DFT results

Sr2ScHf2ON4 in R3m, (0001) surface by DFT-r2SCAN → surface energy 0.9 J/m²
triclinic OsSi$_2$P$_4$ in P1, triclinic, ($\bar{1}$11)-oriented surface by DFT-r2SCAN (remark: may be polar) → surface energy 1.4 J/m²
monoclinic Li$_4$Sr$_3$Si$_2$N$_6$ in C2/m, monoclinic, site: Sr1 by an estimate of Ce³⁺'s light (PBEsol ΔSCF and a learned potential's force constants, scaled to measurement) → estimated energy of Ce³⁺'s 5d-4f emission 2.39 eV
VTc2Sb in Fm-3m, (221) surface by r²SCAN+rVV10 → work function 4.2 eV
rhombohedral NaBiTe$_2$ in R$\bar{3}$m, rhombohedral by r²SCANh → calculated band gap 1.8 eV
tetragonal RbYTi$_2$O$_6$ in P4/mmm, tetragonal by DFT-r2SCAN → shear modulus 41 GPa, Young's modulus 107 GPa
trigonal LuAl$_3$Te$_6$ in P$\bar{3}$1c, trigonal by r²SCAN+rVV10 → density 4.21 g/cm³, energy above competing phases 23 meV/atom, cohesive energy 3.84 eV/atom
orthorhombic TaB in Pnma, orthorhombic by DFT-r2SCAN → shear modulus 227 GPa, Young's modulus 544 GPa
Bi4Nb4O15Cl2 in P-1 by DFT-HSE06 → calculated band gap 3.5 eV
Er3Cu3Sb4 in I-43d, Sb vacancy by the study of a defect in HSE06 (with r²SCAN's lattice and size correction) (remark: 4f levels left out) → defect's acceptor level by HSE06, above the valence-band top 0.49 eV, distance of the anion vacancy's deepest level from a band edge, by HSE06 0.18 eV, defect's donor level by HSE06, below the conduction-band bottom 0.61 eV
Co2NiSn3 in Cmmm by DFT-r2SCAN → largest atomic moment 1.04 μB, magnetisation 0.00 T, size of the spin polarisation at Fermi level 0.00 %, lead of parallel spins over the best other order -36 meV per magnetic atom
cristobalite SiO$_2$ in P4$_1$2$_1$2, tetragonal, (111)-oriented surface by DFT-r2SCAN (remark: perhaps lowered by a distortion) → surface energy 2.1 J/m²; vs experimental value: SiO2 (phase not stated): mean surface energy 0.287 J/m² (surface free energy in vacuo)
tetragonal YCo$_2$B$_2$ in I4/mmm, tetragonal, (103)-oriented surface, spin polarization neglected by DFT-r2SCAN → work function 3.9 eV
monoclinic Ti$_2$Si$_2$O$_7$ in C2/m, monoclinic by r²SCANh → largest atomic moment 0.70 μB, magnetisation 0.00 T, lead of parallel spins over the best other order -4 meV per magnetic atom
tetragonal TaPd$_5$Te$_2$ in I4/mmm, tetragonal by DFT-r2SCAN → formation energy -0.4 eV per atom
La2InAlO6 in P21/c by DFT-HSE06 → formation energy -3.0 eV per atom
tetragonal Nb$_2$MoSb in P4$_2$/mmc, tetragonal by DFT-r2SCAN → volume 18 Å³ per atom
CsY3Sb2Te2 in R-3m by DFT-HSE06 (remark: without spin-orbit coupling) → calculated band gap 0.2 eV
RhIrP in Pnma, (100) surface by DFT-r2SCAN → surface energy 1.6 J/m²
Na$_4$Al$_3$Ge$_3$O$_{12}$(OH) sodalite in R3c, rhombohedral by DFT-r2SCAN → density 2.84 g/cm³, energy above competing phases 14 meV/atom, cohesive energy 5.06 eV/atom
monoclinic ordered Ga$_{0.75}$Al$_{1.25}$O$_3$ in Cm, monoclinic by DFT-HSE06 → calculated least direct gap 5.51 eV, calculated band gap with spin-orbit coupling 5.40 eV
orthorhombic GeSe in Pnnm, orthorhombic by r²SCAN+D4 → calculated band gap 0.1 eV; vs experimental value: GeSe (orthorhombic, Pnma): band gap 1.16 eV
trigonal NiPd$_2$Si$_6$ in P$\bar{3}$m1, trigonal by DFT-r2SCAN → shear modulus 17 GPa, Young's modulus 48 GPa
orthorhombic VW in Imma, orthorhombic, (011)-oriented surface by DFT-r2SCAN → work function 3.8 eV